AuO (space group P42/mmc), (101) surface; r2SCAN; work function 5.84 eV
Ca2CrRe2O12 (space group P21); DD-r2SCANH with spin-orbit coupling; DD-r2SCANH minimum direct gap minus fundamental gap 0.02 eV
cubic Ti$_5$Tl$_{12}$O$_{16}$ (space group I23, #197); r2SCAN; magnetization M 0.00 Bohr magnetons per atom
tetragonal ZnCu$_2$Ge$_5$P$_8$ (space group I-4m2, #119); r2SCAN+rVV10; cell volume per atom 19.1 A^3/atom
orthorhombic elemental gallium (100) surface (space group Pnnm, #58); r2SCAN; work function 4.17 eV; vs experimental value: Ga (Cmce): work function = 4.2 eV (metallic)
orthorhombic Ga$_2$FeN$_3$ (space group Pmn2$_1$, #31); r2SCAN; bulk elastic modulus 188 GPa
tetragonal Ga$_5$Mo (space group I4/m, #87); r2SCAN; magnetization M 0.00 Bohr magnetons per atom
orthorhombic IrGeP (space group Pmn2$_1$, #31); G0W0 with spin-orbit coupling; calculated band gap 0.38 eV
orthorhombic Co$_5$Mn$_6$Ge (space group Cmmm, #65); r2SCAN; bulk elastic modulus 104 GPa
orthorhombic MnMgF$_4$ (space group Cmmm, #65), temperature: 300; Boltzmann equation in r2SCAN+U; mean phonon Γ/ω at 300 K (r2SCAN+U BTE) 2.28 %; off-diagonal share of the phonon thermal conductivity at 300 K in an r2SCAN+U BTE calculation 3.78 %
orthorhombic Pt$_2$NiMnZr$_2$Sb$_3$ (space group Imm2, #44); r2SCAN; enthalpy of formation -0.79 eV/atom
orthorhombic NbMg$_2$O$_2$F$_3$ (space group Imm2, #44); r2SCAN; cell volume per atom 10.9 A^3/atom
monoclinic potassium iron disulfide (10-1) surface (space group C2/m, #12); r2SCAN; surface energy γ 0.20 J/m^2
potassium neodymium indium telluride (K3Nd4InTe8) (space group R-3m); r2SCAN+rVV10; bulk elastic modulus 31 GPa
ZrGeO4 (space group Cmmm); HSE06; cell volume per atom 11.0 A^3/atom; vs experimental value: ZrGeO4 (I41/a): volume = 10.41 Å³/atom (diffraction)
rhombohedral AlRhSi$_6$ (10-11) surface (space group R-3, #148); r2SCAN; surface energy γ 1.43 J/m^2